First-principles data

Formula  Space group  Case  Theory  Remark  Result  experiment
Al3Ru2  I4/mmm  -  AM05  -  formation energy -0.67 eV/atom  -
BiRh2AsS2  P2_1  -  PBEsol+U  -  hole mass (harmonic mean over directions) 0.373 m_e  -
ZnSe  Fm-3m  at p = 8 GPa  rSCAN  -  volume 17.3 Å³/atom  ZnSe (F-43m) at ambient pressure: volume = 22.55 Å³/atom (diffraction)
ordered In0.8Ga0.2Sb  R-3m  at p = 1 GPa  r2SCAN meta-GGA  -  change in volume -1.726 %  -
Ag4Nb  I4/m  -  DFT-LDA  doubtful: it includes the strain energy of another functional's geometry  formation energy 0.28 eV/atom  -
ordered Cd0.25Hg0.5Zn0.25S  Fmm2  -  HSE06 hybrid DFT  -  volume 24.3 Å³/atom  -
PdPtCo6  P4/mmm  +2.4% uniaxial deformation along [110]  DFT (PBEsol)  -  density of states within about 0.2 eV of the Fermi level 1.168 states/eV per atom; spin polarisation near the Fermi level -71.61 %; largest spin moment on one atom 1.783 μB; uniaxial stress, positive in tension 6.387 GPa  -
Fe4Co8Al3Si  Pm-3m  -  r2SCAN meta-GGA  -  density 7.435 g/cm³; mean distance to the nearest neighbour 2.426 Å; lattice constant a 5.641 Å; mean distance from the Al site to its 8 nearest neighbours 2.454 Å  -
Pd2Cu7La3  R-3m  -  optB88-vdW  doubtful: it includes the strain energy of another functional's geometry  formation energy -0.28 eV/atom  -
MoWNbTe6  P3m1  -  HSE06 hybrid DFT  doubtful: it includes the strain energy of another functional's geometry  formation energy -0.32 eV/atom  -
Ni5Pt4Ru2Fe2  Cm  -  r2SCAN meta-GGA  -  density 13.61 g/cm³; mean distance to the nearest neighbour 2.541 Å; lattice constant a 13.61 Å; lattice constant b 3.647 Å; lattice constant c 9.631 Å; β of the conventional cell 134.9 °  -
ReW3O12  I4mm  -  r2SCAN meta-GGA  doubtful: two programs disagree under PBEsol  mean distance to the nearest neighbour 1.833 Å; mean distance from the Re site to its 5 nearest neighbours 1.852 Å  -
Mo3C2  Cmcm  fixed Fe3C2 cell  DFT (PBEsol)  -  mean distance to the nearest neighbour 1.924 Å; mean distance from the Mo site to its 4 nearest neighbours 1.977 Å  -
Ta4VWMn2  P4/mmm  +1% biaxial strain in the (001) plane  DFT (PBEsol)  -  volume 15.2 Å³/atom  -
Sc2AgCu2  I4/mmm  -  r2SCAN+SOC  -  density of states within about 0.2 eV of the Fermi level 0.524 states/eV per atom  -
SrLaPt2P2  P-3m1  +1% biaxial strain in the (0001) plane  rev-vdW-DF2  -  density of states within about 0.2 eV of the Fermi level 0.222 states/eV per atom  -
MgV2O2F8  C2/m  -2% biaxial strain in the (001) plane  HSE06+D3  -  longest distance from O to its first shell of neighbours 1.544 Å; strain normal to the (001) plane 1.895 %  -
AgPd2RhMg4  R-3m  -  optB88-vdW  -  density of states within about 0.2 eV of the Fermi level 0.418 states/eV per atom  -
SnY2  P4/nmm  -  DFT (PBEsol)  -  elastic constant C44 34.00 GPa; Poisson's ratio (Hill average) 0.246; longitudinal speed of sound in a polycrystal 4.357 km/s; transverse speed of sound in a polycrystal 2.529 km/s; elastic Debye temperature 275.4 K  -
ordered Hf0.25Zr0.75S0.25Te1.75  P3m1  at p = 3 GPa  r2SCAN+D3(BJ)  -  lattice constant a 3.859 Å; lattice constant c 25.38 Å; density 6.989 g/cm³; mean distance to the nearest neighbour 2.812 Å; shortest distance from S to its first shell of neighbours 2.558 Å; longest distance from S to its first shell of neighbours 2.558 Å  -
ordered Hf0.5Zr0.5Ag4  C2/m  +1.2% uniaxial deformation along [100]  PET-OMAD-S (machine-learned potential)  -  volume 17.5 Å³/atom  -
Au6CdBi  Pmm2  -  PET-MAD-S 1.6 (machine-learned potential)  -  formation energy -0.02 eV/atom  -
MoV2O8  Cmm2  uniaxial [100] strain of +1.5%, laterally clamped  DD-r2SCANH  -  calculated band gap 2.24 eV  -
GeC  P3m1  at p = 20 GPa  r2SCAN meta-GGA  -  lattice constant a 3.135 Å; lattice constant c 12.84 Å; density 6.431 g/cm³; mean distance to the nearest neighbour 1.921 Å; shortest distance from Ge to its first shell of neighbours 1.920 Å; longest distance from Ge to its first shell of neighbours 1.929 Å  -